First-principles data

SevenNet-l3i5 (machine-learned potential) gives RuTiSr2O6 in P4/mmm, tetragonal (uniaxial strain ∥ [100]: -3%) an atomic volume of 12.2 Å³ per atom. r²SCAN predicts that HfTi2O5 in Cm, monoclinic has an atomic volume of 11.8 Å³ per atom. MACE-MPA-0 (machine-learned potential) gives Al4NAs3 in R3m an atomic volume of 20.0 Å³ per atom. GGA-PBE gives stannite GaZn2CuSe4 in I-42m, tetragonal an atomic volume of 23.2 Å³ per atom. PET-OMAD-S (machine-learned potential) predicts that ordered Hg0.5Zn0.5S0.5Se0.5 in R3m, rhombohedral (uniaxial strain ∥ [0001]: -3.6%) has an atomic volume of 23.4 Å³ per atom. MACE-MPA-0 (machine-learned potential) predicts that ordered Si0.5Ge0.5 in P21/m, monoclinic ((001)-plane biaxial strain: -1%) has an atomic volume of 21.4 Å³ per atom. GGA-PBEsol predicts that YLaO3 in P3m1, trigonal (at 5 GPa) has an atomic volume of 14.1 Å³ per atom. MACE-MPA-0+D3(BJ) (machine-learned potential) gives Ba2BiTaO6 in R-3 an atomic volume of 16.0 Å³ per atom. MACE-MPA-0 (machine-learned potential) gives PbCu2O2 in C2/c, monoclinic an atomic volume of 15.7 Å³ per atom. Experiment gives it a volume of 15.08 Å³/atom (diffraction). PET-OMat-S (machine-learned potential) predicts that SnSi6C7 in R3m, rhombohedral ((0001)-plane biaxial strain: +3%) has an atomic volume of 11.9 Å³ per atom. LDA predicts that rutile (TiO2) (at 6 GPa) has an atomic volume of 9.8 Å³ per atom. Experimentally, TiO2 (P42/mnm) at ambient pressure has a volume of 10.38 Å³/atom (diffraction). LDA gives AlGaPbTe4 in I222, orthorhombic an atomic volume of 30.5 Å³ per atom. AM05+U gives tetragonal TiSrO3 ((001)-plane biaxial strain: -3%) an atomic volume of 11.6 Å³ per atom. Measurements on unstrained TiSrO3 (I4/mcm) find a volume of 11.84 Å³/atom (diffraction). MACE-MPA-0 (machine-learned potential) gives NiCo2Ti in P4/mmm, tetragonal ((100)-plane biaxial strain: +1.6%) an atomic volume of 11.9 Å³ per atom. GGA-PBE predicts that simple cubic Si has an atomic volume of 16.2 Å³ per atom. Experimentally, Si (Fd-3m) has a volume of 20.02 Å³/atom (298 K, diffraction). PET-OMAD-S (machine-learned potential) predicts that VGe2 in I4/mmm (at 3 GPa) has an atomic volume of 14.0 Å³ per atom. PBE+D3(BJ) predicts that ordered ReS1.25Se0.75 in Cm, monoclinic has an atomic volume of 18.1 Å³ per atom. PET-MAD-S 1.6 (machine-learned potential) predicts that Si5C3 in P-43m, cubic has an atomic volume of 12.5 Å³ per atom. PBE+D3(BJ) predicts that ordered W0.5Mo0.5S1.5Se0.5 in P3m1, trigonal ((0001)-plane biaxial strain: -1.5%) has an atomic volume of 17.5 Å³ per atom. LDA gives YScAl2N4 in R-3m an atomic volume of 10.2 Å³ per atom. PET-MAD-S 1.6 (machine-learned potential) predicts that NbWO4 in Cmmm, orthorhombic has an atomic volume of 11.4 Å³ per atom. r²SCAN gives HfW4CN4 in R3m, rhombohedral an atomic volume of 10.7 Å³ per atom. PET-OMAD-S (machine-learned potential) predicts that GaIn5N6 in P31m, trigonal has an atomic volume of 14.8 Å³ per atom. GGA-PBEsol predicts that ScInAl2N4 in I-4 has an atomic volume of 12.4 Å³ per atom. PET-OMAD-S (machine-learned potential) predicts that ordered Ge1.5Si1.5N4 in R3, rhombohedral (uniaxial strain ∥ [0001]: +0.75%) has an atomic volume of 10.5 Å³ per atom. GGA-PBE gives Si2GeP4 in P21/m, monoclinic (uniaxial strain ∥ [001]: +1.5%) an atomic volume of 22.8 Å³ per atom. GGA-PBEsol gives Hg2AsI in P3m1, trigonal an atomic volume of 29.0 Å³ per atom. GGA-PBEsol gives Ga2Ca in R-3m, rhombohedral an atomic volume of 24.0 Å³ per atom. PW91 predicts that CO2 in P6422, hexagonal has an atomic volume of 8.3 Å³ per atom. As measured, CO2 (Pa-3) has a volume of 14.82 Å³/atom (150 K, diffraction). GGA-PBEsol gives L10 GaTi in P4/mmm, tetragonal an atomic volume of 15.1 Å³ per atom. PET-OMat-S (machine-learned potential) predicts that HgCsSbSe3 in Cmc21, orthorhombic ((100)-plane biaxial strain: +2%) has an atomic volume of 35.3 Å³ per atom. SevenNet-0 (machine-learned potential) gives SnLi2F6 in P-31m, trigonal (uniaxial strain ∥ [11-20]: -0.5%) an atomic volume of 11.3 Å³ per atom.